First-principles data

Nb2Si3C5 (P3m1) by PBEsol (remark: without LO-TO splitting) → highest zone-center phonon frequency 787 cm⁻¹
WC (Cmcm) by PBEsol → formation energy 0.32 eV per atom [measured: WC (P-6m2): formation enthalpy = -38.07 kJ/mol (298 K)]
InMoHf2 (P4/mmm), at 2 GPa by r2SCAN-L → density of states within about 0.2 eV of the Fermi level 0.538 states/eV per atom, mean Fermi velocity 4.253 10⁵ m/s
AlGa3In2As6 (Pmm2) by r2SCAN → formation energy -0.44 eV per atom
TiTe3 (P4/mmm) by MS-PBEl → net magnetic moment 0.50 μB per atom
BeCdHgSe3 (Cm) by PBEsol → mean electron effective mass 0.07 electron masses
Sn3Ge3S2Se2Te2 (Cm) by HSE06 (remark: doubtful: it relaxed to a cell whose proportions differ from the given one's by over 8%) → volume 27.4 Å³ per atom
PtRu (Pmma) by r2SCAN → density 17.07 g/cm³, mean distance to the nearest neighbour 2.694 Å, lattice constant a 4.426 Å, lattice constant b 2.745 Å, lattice constant c 4.744 Å, mean distance from the Pt site to its 12 nearest neighbours 2.735 Å
La2SrS2F4 (I4/mmm) by PBEsol → mean electron effective mass 0.54 electron masses
Ga2Co2La (I4/mmm) by HSE06 → density of states within about 0.2 eV of the Fermi level 0.346 states/eV per atom, shear modulus (Hill average) 52.20 GPa, Young's modulus (Hill average) 132.3 GPa, elastic constant C11 201.8 GPa, elastic constant C12 65.92 GPa, elastic constant C13 55.22 GPa
TiNb5CN5 (P3m1) by PET-OMat-S (machine-learned potential) → lowest optical phonon at the zone centre (negative if imaginary) 83.01 cm⁻¹
CaSrO2 (I41/amd), -3% uniaxial strain along [110] by PBEsol (remark: without LO-TO splitting) → highest zone-center phonon frequency 358 cm⁻¹
brannerite-type CuV2O6 (C2/m) by r2SCAN → lattice constant b 3.502 Å, mean distance from the Cu site to its 6 nearest neighbours 2.101 Å
SnCl2 (C2/m), +2.4% biaxial strain in the (100) plane, other dimensions held by TASK → theoretical smallest direct gap 3.748 eV [measured: unstrained SnCl2 (Pnma): band gap = 3.9 eV (300 K, diffuse reflectance)]
Cu2Y2Sn2As3P (Cm) by PET-MAD-S 1.6 (machine-learned potential) → bulk modulus 69 GPa
SnCaAu2Se2Te2 (C2) by r2SCAN (remark: doubtful: the cells may differ in a second way, such as a distortion that only some of them made, so their differences needn't come from the stated change) → volume 31.8 Å³ per atom